Q: What does DFT-r2SCAN give for monoclinic Zn3Cd2S5 (Cm, #8)?
A: The volume is 21.8 Å³ per atom.

Q: What does DFT-r2SCAN give for tetragonal Ni4Sc5Mg (P4/mmm, #123)?
A: The volume is 17.2 Å³ per atom.

Task: estimate the DFT-PBEsol result for tetragonal Sn2Pd4Ca (I4/mcm, #140).
Answer: volume 19.2 Å³ per atom

Task: estimate the DFT-r2SCAN result for NbMoRuC (P-6m2).
Answer: volume 13.3 Å³ per atom

Task: estimate the DFT-r2SCAN result for Ti12Zn3Sn (Im-3m).
Answer: volume 16.5 Å³ per atom

Q: What does SevenNet-l3i5 (machine-learned potential) give for IrSi (P21/c)?
A: The volume is 13.9 Å³ per atom.
Experimentally, IrSi (Pnma) has a volume of 13.99 Å³/atom (diffraction).

Task: estimate the DFT-r2SCAN result for orthorhombic ZnNb4C2P (Amm2, #38).
Answer: volume 14.1 Å³ per atom

Task: estimate the DFT-PBEsol result for tetragonal AgCuPt3W (I4/mmm, #139).
Answer: volume 14.8 Å³ per atom

Task: estimate the PET-OMAD-S (machine-learned potential) result for Ta5MoPt10 (Immm).
Answer: volume 15.5 Å³ per atom

Task: estimate the DFT-r2SCAN result for trigonal strontium nitride hydride (P-3m1, #164).
Answer: volume 19.7 Å³ per atom

Task: estimate the DFT-r2SCAN result for Au6In2BiSb3 (Pm).
Answer: volume 23.6 Å³ per atom

Task: estimate the DFT-r2SCAN result for triclinic Cu4Mg4ScCa (P-1, #2).
Answer: volume 19.8 Å³ per atom

Q: What does DFT-PBEsol give for FeRuCoNi (Fmmm)?
A: The volume is 11.2 Å³ per atom.

Q: What does DFT-PBEsol give for tetragonal Pb5Se2Te3 (I4/mmm, #139)?
A: The volume is 31.5 Å³ per atom.

Q: What does PET-OMat-S (machine-learned potential) give for monoclinic Ni2Hf3Si3Ge (Cm, #8)?
A: The volume is 15.4 Å³ per atom.

Task: estimate the DFT-r2SCAN result for orthorhombic Al8Cu5CoNi2 (Amm2, #38).
Answer: volume 12.3 Å³ per atom

Q: What does DFT-r2SCAN give for orthorhombic Pt6Ni2Sr4Si3Ge5 (Fmm2, #42)?
A: The volume is 18.7 Å³ per atom.

Task: estimate the SevenNet-l3i5 (machine-learned potential) result for Pd2Ni6N (Fm-3m).
Answer: volume 11.1 Å³ per atom

Q: What does r2SCAN+D3(BJ)-ATM give for tetragonal RhBaGe3 (I4mm, #107)?
A: The volume is 21.0 Å³ per atom.

Task: estimate the LAK result for trigonal GaInAsSb (P3m1, #156).
Answer: volume 30.4 Å³ per atom

Q: What does DFT-PBEsol give for tetragonal Zr8Si (I4/mmm, #139)?
A: The volume is 20.9 Å³ per atom.

Q: What does DFT-r2SCAN give for YScAu2Ga2 (P-3m1)?
A: The volume is 19.6 Å³ per atom.

Task: estimate the PET-OMat-S (machine-learned potential) result for monoclinic Al2Cu7Co (Pm, #6).
Answer: volume 12.3 Å³ per atom

Task: estimate the DFT-HSE06 result for orthorhombic ZnMg2O3 (Cmmm, #65).
Answer: volume 9.4 Å³ per atom